{"formula": "Ca2SnO4", "sg": "Pbam", "xc": "LAK", "volume per atom [Å3/atom]": 13.3, "experimental value": "volume = 13.02 Å³/atom (diffraction)"}
{"formula": "SrNiAl2", "sg": "Cmcm", "xc": "DFT-HSE06", "volume per atom [Å3/atom]": 20.8}
{"formula": "Fe4CoSe8", "sg": "C2/m", "xc": "DFT-r2SCAN", "volume per atom [Å3/atom]": 18.1}
{"formula": "Ga2Al5As4Bi3", "sg": "R3m", "xc": "DFT-r2SCAN", "volume per atom [Å3/atom]": 26.6}
{"formula": "AlW5", "sg": "C2/m", "xc": "DFT-HSE06", "volume per atom [Å3/atom]": 15.6}
{"formula": "TiCo7", "sg": "Fm-3m", "xc": "SevenNet-0 (machine-learned potential)", "volume per atom [Å3/atom]": 11.3}
{"formula": "NaBaTiBiO6", "sg": "F-43m", "case": "(001)-plane biaxial strain: +1%", "xc": "DFT-PBEsol", "volume per atom [Å3/atom]": 13.4}
{"formula": "NbIr2Al", "sg": "Fm-3m", "xc": "DFT-PBEsol", "volume per atom [Å3/atom]": 15.0}